Computed values

Crystal & Space group & Case & observed & Method & Remark & ω$_{max}$(Γ) [cm⁻¹] \\
\hline
tantalum disulfide (TaS$_{2}$) & R-3m & -0.8% uniaxial strain parallel to [1-100] & unstrained TaS2 (2H, P63/mmc): highest zone-centre phonon = 404 cm⁻¹ (single crystal, 300 K, Raman spectroscopy) & rVV10 & without LO-TO splitting & 362 \\
Zn2HgPI3 & Pm & on the lattice of Zn2HgAsI3 & - & r2SCAN meta-GGA & without LO-TO splitting & 376 \\
MnPd$_{5}$ & P-62m & +4.5% [1-100]/[11-20] shear strain & - & DFT (PBEsol) & not the ground state; doubtful: the differences between the cells may be largely numerical noise or rounding; without LO-TO splitting & 225 \\
NbAs & I41md & +2% biaxial strain in the (110) plane & unstrained NbAs (body-centred tetragonal, non-centrosymmetric (C4v), I41md): highest zone-centre phonon = 275 cm⁻¹ (single crystal, 300 K, Raman spectroscopy) & DFT-LDA & without LO-TO splitting & 278 \\
Sr$_{3}$Zn$_{3}$BiAs$_{2}$H$_{3}$ & R3 & - & - & DFT (PBEsol) & without LO-TO splitting & 1234 \\
Sc2O2Se & P-3m1 & - & - & GAM & without LO-TO splitting & 470 \\
Re2GaC & P63/mmc & - & - & r2SCAN meta-GGA & without LO-TO splitting & 664 \\
Co$_{4}$Pd & Immm & - & - & PET-OMat-S (machine-learned potential) & without LO-TO splitting & 236 \\